DFT results

Compound, Symmetry, System, Method, Remark, Result, lab value
CSnTiV, No. 156, at 12 GPa, PET-OMat-S (machine-learned potential), -, volume 16 Å³/atom, -
ordered Hg0.5Zn0.5Se, No. 156, -, PBE+D3(BJ), without LO-TO splitting, top optical phonon 210 cm-1, -
SSeSn, -, sheet, DFT-PBE, -, mean in-plane Young's modulus of the sheet 59.64 N/m, -
aluminum tantalate, No. 115, at 4 GPa, DFT-PBE, -, volume 10 Å³/atom, AlTaO4 (C2/m) at ambient pressure: volume 11.73 Å³/atom (diffraction)
monoclinic lanthanum niobate, -, -0.5% biaxial strain in the (010) plane, MACE-MPA-0 (machine-learned potential), -, "energy relative to the unstrained cell 0.501 meV/atom; mean in-plane stress, positive in tension -1.121 GPa", -
LaN2OTa, No. 69, -, DFT-PBEsol, -, density 9.352 g/cm³; mean distance to the nearest neighbour 2.137 Å; lattice constant a 7.856 Å; lattice constant b 7.974 Å; lattice constant c 8.251 Å; mean distance from the La site to its 4 nearest neighbours 2.532 Å, -
Al2NV3, No. 213, +1% biaxial strain in the (001) plane, DFT-r2SCAN, -, volume 12 Å³/atom, -
ordered Ta0.5Nb0.5N, No. 174, +0.75% shear strain between [11-20] and [1-100], MACE-MPA-0 (machine-learned potential), -, energy relative to the unstrained cell 0.160 meV/atom; shear stress 0.610 GPa, -
SnPbO3, Amm2, -, DFT (LDA), without LO-TO splitting, top optical phonon 675 cm-1, -
AlGaInO6Sc, No. 8, -, PET-OMat-S (machine-learned potential), -, volume 12 Å³/atom, -
SiV, No. 65, on the lattice of TiSi, PET-OMAD-S (machine-learned potential), without LO-TO splitting, top optical phonon 314 cm-1, -
Co3Pd2RuSi3, No. 38, -, revTPSS, -, density of states within about 0.2 eV of the Fermi level 0.587 states/eV per atom; spin polarisation near the Fermi level -28.26 %; largest spin moment on one atom 1.167 μB, -
PdPtSi2, No. 31, +0.5% uniaxial strain along [100], MACE-MPA-0 (machine-learned potential), -, "energy relative to the unstrained cell 0.111 meV/atom; uniaxial stress, positive in tension 0.482 GPa", -
BeLiP, No. 129, -, DFT-PBE, -, bulk modulus 63 GPa, -
ordered Ti0.5Hf0.5Si2, No. 22, -, PET-MAD-S 1.6 (machine-learned potential), -, bulk modulus 133 GPa, -
ordered GaP0.5As0.5, No. 156, +1.6% biaxial strain in the (0001) plane, DFT-PBEsol, -, computed band gap 0.6 eV, "unstrained GaP0.5As0.5 (alloy, F-43m): band gap 2.0 eV (300 K)"
FePtNi6, P4/mmm, -, DFT (LDA), -, density of states within about 0.2 eV of the Fermi level 1.292 states/eV per atom; spin polarisation near the Fermi level -57.07 %; largest spin moment on one atom 2.709 μB, -
wurtzite CdO, P63mc, +2% biaxial strain in the (11-20) plane, DFT-PBE, -, lowest optical phonon at the zone centre (negative if imaginary) 57.84 cm⁻¹, -
Ge2N2O, No. 36, -2.4% biaxial strain in the (100) plane, DFT-PBE, -, volume 14 Å³/atom, unstrained Ge2N2O (Cmc21): volume 13.68 Å³/atom (diffraction)
CuRh2Se4, Fd-3m, +1.6% biaxial strain in the (001) plane, DFT-PBEsol, -, volume 19 Å³/atom, -
FeLa2S6Ti, No. 225, -, DFT-PBE, doubtful, density of states within about 0.2 eV of the Fermi level 0.224 states/eV per atom, -
Ti6AlSiC4, P-6m2, at 2 GPa, DFT-PBE, -, volume 12 Å³/atom, -
ordered InAs0.5Sb0.5, No. 25, -, DFT-r2SCAN, -, energy of formation -0.3 eV/atom, -
double perovskite Ba2CaIrO6, -, -, WC, not the ground state; doubtful, density of states within about 0.2 eV of the Fermi level 0.349 states/eV per atom; spin polarisation near the Fermi level 25.72 %, -